crystal	symmetry	case	method	remark	result	observed
platinum cobalt nickel silicide PtCoNi2Si2	P3m1	-	PET-OMat-S (machine-learned potential)	-	polycrystalline shear modulus in the Voigt-Reuss-Hill approximation 57.00 GPa; isotropic Young's modulus in the Voigt–Reuss–Hill (VRH) scheme 156.9 GPa; C11 322.1 GPa; C12 217.0 GPa; C13 147.5 GPa; C33 264.5 GPa	-
cubic AlF3	-	-	DFT-PBEsol	-	polycrystalline shear modulus in the Voigt-Reuss-Hill approximation 80.32 GPa; isotropic Young's modulus in the Voigt–Reuss–Hill (VRH) scheme 199.8 GPa; C11 313.5 GPa; C12 37.97 GPa; C44 55.08 GPa	-
MgHg4S5	I-4m2	on the lattice of CdHg4S5	DFT-PBEsol	-	polycrystalline shear modulus in the Voigt-Reuss-Hill approximation 16.86 GPa; isotropic Young's modulus in the Voigt–Reuss–Hill (VRH) scheme 45.84 GPa; C11 83.57 GPa; C12 32.72 GPa; C13 47.95 GPa; C33 65.14 GPa	-
Ge6SSe3Te2	C2/m	-	DFT-PBEsol	-	polycrystalline shear modulus in the Voigt-Reuss-Hill approximation 43.96 GPa; isotropic Young's modulus in the Voigt–Reuss–Hill (VRH) scheme 106.1 GPa; Poisson's ratio (Voigt–Reuss–Hill average) 0.207; longitudinal acoustic velocity (polycrystalline average) 4.570 km s⁻¹; v_t (polycrystal) 2.777 km s⁻¹; θ_D from elastic constants 319.8 K	-
cubic PbTiO3	Pm-3m	-	DFT-r2SCAN	-	polycrystalline shear modulus in the Voigt-Reuss-Hill approximation 106.8 GPa; isotropic Young's modulus in the Voigt–Reuss–Hill (VRH) scheme 271.3 GPa; C11 334.2 GPa; C12 128.4 GPa; C44 109.4 GPa	C11 = 234 GPa (cubic paraelectric, 783 K), C44 = 62 GPa (cubic paraelectric, 783 K); PbTiO3 (P4mm): Young's modulus = 81 GPa (298 K)
RuZrMo4N6	P3m1	-	MACE-MPA-0 (machine-learned potential)	-	polycrystalline shear modulus in the Voigt-Reuss-Hill approximation 137.1 GPa; isotropic Young's modulus in the Voigt–Reuss–Hill (VRH) scheme 358.9 GPa; C11 450.8 GPa; C12 200.3 GPa; C13 226.3 GPa; C33 658.5 GPa	-
tantalum niobium molybdenum carbide Ta2NbMoC2	P3m1	-	PET-OMAD-S (machine-learned potential)	-	polycrystalline shear modulus in the Voigt-Reuss-Hill approximation 95.74 GPa; isotropic Young's modulus in the Voigt–Reuss–Hill (VRH) scheme 252.4 GPa; C11 417.2 GPa; C12 120.8 GPa; C13 151.5 GPa; C33 404.2 GPa	-
gallium aluminum nitride GaAlN2	P4/mmm	at the lattice parameters of ScAlN2	DFT-r2SCAN	-	polycrystalline shear modulus in the Voigt-Reuss-Hill approximation 111.4 GPa; isotropic Young's modulus in the Voigt–Reuss–Hill (VRH) scheme 266.4 GPa; C11 395.2 GPa; C12 -78.28 GPa; C13 123.1 GPa	-
tantalum niobium carbide TaNb3C4	Pmm2	-	MACE-MPA-0 (machine-learned potential)	-	polycrystalline shear modulus in the Voigt-Reuss-Hill approximation 72.45 GPa; isotropic Young's modulus in the Voigt–Reuss–Hill (VRH) scheme 201.2 GPa	-
B2 CoFe	-	-	MACE-MPA-0 (machine-learned potential)	-	polycrystalline shear modulus in the Voigt-Reuss-Hill approximation 111.7 GPa; isotropic Young's modulus in the Voigt–Reuss–Hill (VRH) scheme 285.1 GPa; C11 311.9 GPa; C12 162.4 GPa; C44 146.2 GPa; Poisson's ratio (Voigt–Reuss–Hill average) 0.276	-
wurtzite AlP	-	-	PET-MAD-S 1.6 (machine-learned potential)	-	polycrystalline shear modulus in the Voigt-Reuss-Hill approximation 48.27 GPa; isotropic Young's modulus in the Voigt–Reuss–Hill (VRH) scheme 121.0 GPa; C11 152.3 GPa; C12 54.33 GPa; C13 36.70 GPa; C33 175.6 GPa	-
Sn2GeSiO8	C2	-	SevenNet-0 (machine-learned potential)	-	polycrystalline shear modulus in the Voigt-Reuss-Hill approximation 15.12 GPa; isotropic Young's modulus in the Voigt–Reuss–Hill (VRH) scheme 30.65 GPa; Poisson's ratio (Voigt–Reuss–Hill average) 0.013; longitudinal acoustic velocity (polycrystalline average) 2.897 km s⁻¹; v_t (polycrystal) 2.034 km s⁻¹; θ_D from elastic constants 252.4 K	-
tungsten oxide WO3	P4/nmm	-	DFT-r2SCAN	-	polycrystalline shear modulus in the Voigt-Reuss-Hill approximation 97.57 GPa; isotropic Young's modulus in the Voigt–Reuss–Hill (VRH) scheme 244.5 GPa; energy per atom referenced to the P4/ncc structure 4.57 meV atom⁻¹; Poisson's ratio (Voigt–Reuss–Hill average) 0.253; longitudinal acoustic velocity (polycrystalline average) 6.537 km s⁻¹	-
strontium hafnium oxide SrHfO2	R3m	-	MACE-MPA-0 (machine-learned potential)	-	polycrystalline shear modulus in the Voigt-Reuss-Hill approximation 22.94 GPa; isotropic Young's modulus in the Voigt–Reuss–Hill (VRH) scheme 62.15 GPa; C11 116.4 GPa; C12 87.16 GPa; C13 23.85 GPa; C33 141.8 GPa	-
Al3PAs2	P3m1	-	GFN1-xTB (tight binding)	-	polycrystalline shear modulus in the Voigt-Reuss-Hill approximation 31.07 GPa; isotropic Young's modulus in the Voigt–Reuss–Hill (VRH) scheme 80.95 GPa; C11 117.8 GPa; C12 47.95 GPa; C13 39.49 GPa; C33 125.9 GPa	-
CdHg2SeTe2	P3m1	-	Stillinger-Weber (force field)	-	polycrystalline shear modulus in the Voigt-Reuss-Hill approximation 17.44 GPa; isotropic Young's modulus in the Voigt–Reuss–Hill (VRH) scheme 46.36 GPa; C11 71.08 GPa; C12 33.96 GPa; C13 30.95 GPa; C33 72.37 GPa	-
wurtzite AlAs	P6_3mc	-	DFT-PBE	-	polycrystalline shear modulus in the Voigt-Reuss-Hill approximation 39.37 GPa; isotropic Young's modulus in the Voigt–Reuss–Hill (VRH) scheme 98.68 GPa; C11 124.5 GPa; C12 44.08 GPa; C13 30.34 GPa	AlAs (F-43m): shear modulus = 42.4 GPa, Young's modulus = 116 GPa
InAl2As3	C222	-	MACE-MPA-0+D3(BJ) (machine-learned potential)	-	polycrystalline shear modulus in the Voigt-Reuss-Hill approximation 28.51 GPa; isotropic Young's modulus in the Voigt–Reuss–Hill (VRH) scheme 76.01 GPa; Poisson's ratio (Voigt–Reuss–Hill average) 0.333; Vickers hardness predicted by an empirical model 4.304 GPa; longitudinal acoustic velocity (polycrystalline average) 5.062 km s⁻¹; v_t (polycrystal) 2.532 km s⁻¹	-
WMoS3Te	P21/m	-	rVV10	-	polycrystalline shear modulus in the Voigt-Reuss-Hill approximation 31.18 GPa; isotropic Young's modulus in the Voigt–Reuss–Hill (VRH) scheme 77.68 GPa; Poisson's ratio (Voigt–Reuss–Hill average) 0.246; orientationally averaged effective hole mass (harmonic average) 0.972 m_e	-
In4Sb3P	P-43m	-	DFT (LDA)	-	polycrystalline shear modulus in the Voigt-Reuss-Hill approximation 23.32 GPa; isotropic Young's modulus in the Voigt–Reuss–Hill (VRH) scheme 60.73 GPa; C11 72.57 GPa; C12 40.48 GPa; C44 29.96 GPa; Poisson's ratio (Voigt–Reuss–Hill average) 0.302	-
LaTiAsO6	P312	-	SevenNet-l3i5 (machine-learned potential)	-	polycrystalline shear modulus in the Voigt-Reuss-Hill approximation 52.98 GPa; isotropic Young's modulus in the Voigt–Reuss–Hill (VRH) scheme 140.6 GPa; C11 247.2 GPa; C12 117.2 GPa; C13 86.49 GPa; C33 175.4 GPa	-
rock-salt CrN	Fm-3m	-	DFT (LDA)	not the ground state; doubtful	polycrystalline shear modulus in the Voigt-Reuss-Hill approximation 116.9 GPa; isotropic Young's modulus in the Voigt–Reuss–Hill (VRH) scheme 313.3 GPa; C11 624.3 GPa; C12 178.7 GPa; C44 73.55 GPa; Poisson's ratio (Voigt–Reuss–Hill average) 0.340	Young's modulus = 400 GPa (B1-NaCl); CrN (Fm-3m): C11 = 540 GPa (film, X-ray diffraction strain analysis of a polycrystalline coating), Poisson's ratio = 0.22 (film)
cubic perovskite RbCdCl3	-	at the lattice parameters of CsCdCl3	r2SCAN+rVV10	-	polycrystalline shear modulus in the Voigt-Reuss-Hill approximation 15.73 GPa; isotropic Young's modulus in the Voigt–Reuss–Hill (VRH) scheme 40.94 GPa; C11 64.21 GPa; C12 19.43 GPa; C44 12.38 GPa	-
Ge5SnN8	I-4	-	PET-OMat-S (machine-learned potential)	-	polycrystalline shear modulus in the Voigt-Reuss-Hill approximation 81.69 GPa; isotropic Young's modulus in the Voigt–Reuss–Hill (VRH) scheme 210.1 GPa; C11 230.7 GPa; C12 131.5 GPa; C13 131.5 GPa; C33 223.6 GPa	-
W2MoGeSi5	Cm	-	PET-OMAD-S (machine-learned potential)	-	polycrystalline shear modulus in the Voigt-Reuss-Hill approximation 159.7 GPa; isotropic Young's modulus in the Voigt–Reuss–Hill (VRH) scheme 380.8 GPa	-
ScAlO3	Cm	-	SevenNet-l3i5 (machine-learned potential)	-	polycrystalline shear modulus in the Voigt-Reuss-Hill approximation 68.98 GPa; isotropic Young's modulus in the Voigt–Reuss–Hill (VRH) scheme 174.5 GPa; Poisson's ratio (Voigt–Reuss–Hill average) 0.265; longitudinal acoustic velocity (polycrystalline average) 7.654 km s⁻¹; v_t (polycrystal) 4.329 km s⁻¹; θ_D from elastic constants 648.0 K	ScAlO3 (perovskite, Pnma): shear modulus = 140 GPa (isotropic aggregate), longitudinal speed of sound = 10.08 km/s (isotropic aggregate), transverse speed of sound = 5.72 km/s (isotropic aggregate value)
cubic BaSnO3	-	-	DFT (LDA)	-	polycrystalline shear modulus in the Voigt-Reuss-Hill approximation 103.6 GPa; isotropic Young's modulus in the Voigt–Reuss–Hill (VRH) scheme 256.8 GPa; C11 307.2 GPa; C12 92.90 GPa; C44 101.2 GPa; Poisson's ratio (Voigt–Reuss–Hill average) 0.240	shear modulus = 99.9 GPa (cubic, ceramic), Young's modulus = 244 GPa (cubic, ceramic, 298 K, about 95% dense), Poisson's ratio = 0.221 (polycrystal, 95% dense, ultrasonic pulse-echo)
VSn3S7Te	R3m	-	SevenNet-0 (machine-learned potential)	-	polycrystalline shear modulus in the Voigt-Reuss-Hill approximation 14.06 GPa; isotropic Young's modulus in the Voigt–Reuss–Hill (VRH) scheme 36.72 GPa; C11 49.49 GPa; C12 20.65 GPa; C13 21.10 GPa; C33 60.75 GPa	-
cubic perovskite SrTiO3	-	-	DFT-r2SCAN	-	polycrystalline shear modulus in the Voigt-Reuss-Hill approximation 121.9 GPa; isotropic Young's modulus in the Voigt–Reuss–Hill (VRH) scheme 300.7 GPa; C11 351.1 GPa; C12 106.6 GPa; C44 121.7 GPa	shear modulus = 117 GPa (perovskite, isotropic aggregate value), Young's modulus = 267 GPa, C11 = 315.6 GPa (single crystal, 300 K), C12 = 100.64 GPa (cubic, single crystal, 298 K), C44 = 125 GPa (cubic perovskite, resonant ultrasound spectroscopy)
Hf3Zr2N5	C2/m	-	PET-MAD-S 1.6 (machine-learned potential)	-	polycrystalline shear modulus in the Voigt-Reuss-Hill approximation 132.7 GPa; isotropic Young's modulus in the Voigt–Reuss–Hill (VRH) scheme 331.0 GPa; Poisson's ratio (Voigt–Reuss–Hill average) 0.248; longitudinal acoustic velocity (polycrystalline average) 5.984 km s⁻¹; v_t (polycrystal) 3.466 km s⁻¹; θ_D from elastic constants 502.4 K	-
tantalum niobium carbide TaNbC2	Pm	-	PET-OMAD-S (machine-learned potential)	-	polycrystalline shear modulus in the Voigt-Reuss-Hill approximation 120.0 GPa; isotropic Young's modulus in the Voigt–Reuss–Hill (VRH) scheme 312.9 GPa; Poisson's ratio (Voigt–Reuss–Hill average) 0.304; longitudinal acoustic velocity (polycrystalline average) 6.423 km s⁻¹; v_t (polycrystal) 3.411 km s⁻¹; θ_D from elastic constants 495.9 K	-
sodium silver selenide NaAgSe	P4/nmm	-	DFT (LDA)	doubtful	polycrystalline shear modulus in the Voigt-Reuss-Hill approximation 19.09 GPa; isotropic Young's modulus in the Voigt–Reuss–Hill (VRH) scheme 50.43 GPa; C11 75.99 GPa; C12 28.51 GPa; C13 34.59 GPa; C33 75.06 GPa	-